Computed values

formula, space group, system, expt., functional, remark, result
M-type LuTaO4, C2/c, -, -, r2SCAN, -, hole mass (harmonic mean over directions) 1.821 m_e
Sn4Mn, Fmmm, -, -, r2SCAN, -, formation energy 0.0 eV per atom
GeC (germanium carbide), P21/m, external pressure of 2.5 GPa, -, LDA, -, density of states within about 0.2 eV of the Fermi level 0.135 states/eV per atom
C6H18B3Cl6N3Si3, R3c, -, -, DD-RSH-CAM, -, computed band gap 8.9 eV
HfZrTaS6, R3, -, -, rev-vdW-DF2, -, volume 21 Å³ per atom
Sn2InNi3, P6/mmm, -, -, HSE06, -, computed band gap 0.0 eV
COTe, R3m, under uniaxial strain of +1% in the [11-20] direction, -, TASK, -, computed smallest direct gap 4.147 eV
Nb2Mo2CN3, P3m1, -1.2% uniaxial strain along [0001], -, MACE-MPA-0 (machine-learned potential), -, "energy relative to the unstrained cell 2.461 meV/atom; uniaxial stress, positive in tension -6.146 GPa"
Lu2MgS3, P-3m1, -, -, PET-OMat-S (machine-learned potential), -, shear modulus (Hill average) 47.95 GPa; Young's modulus (Hill average) 121.9 GPa; elastic constant C11 144.6 GPa; elastic constant C12 57.41 GPa; elastic constant C13 63.64 GPa; elastic constant C33 138.6 GPa
GaFe2Ti, Fm-3m, -, -, r²SCAN-L, -, density of states within about 0.2 eV of the Fermi level 0.828 states/eV per atom; mean Fermi velocity 1.935 10⁵ m/s; spin polarisation near the Fermi level -84.91 %; largest spin moment on one atom 0.651 μB
Nb2SnPb3O9, P4/mmm, external pressure of 1.5 GPa, -, CHGNet 0.3.0 (machine-learned potential), -, volume 14 Å³ per atom
Al8Cu4Zr, I4/mmm, -, -, rVV10, -, density of states within about 0.4 eV of the Fermi level 0.364 states/eV per atom; shear modulus (Hill average) 56.22 GPa; Young's modulus (Hill average) 144.3 GPa; elastic constant C11 185.8 GPa; elastic constant C12 84.59 GPa; elastic constant C13 65.42 GPa
carbon dioxide-III, Cmce, external pressure of 2 GPa, -, HSE06+D3, doubtful: two programs disagree under rVV10, change in volume -15.09 %
SC16 GaAs, Pa-3, -1% uniaxial strain along [110], unstrained GaAs (F-43m): volume = 22.59 Å³/atom (diffraction), r2SCAN, -, volume 21 Å³ per atom
LiSeAsS, Cm, (100) in-plane biaxial strain of +1%, -, GAM, -, onset of strong absorption (10 per μm) 0.938 eV; reflectance at 589 nm 25.83 %; refractive index at 589 nm 2.723; extinction coefficient at 589 nm 0.908; refractive index at 193 nm 2.317; extinction coefficient at 193 nm 1.405
SnAl2Se, I-42d, external pressure of 4 GPa, -, r2SCAN, -, computed smallest direct gap 1.563 eV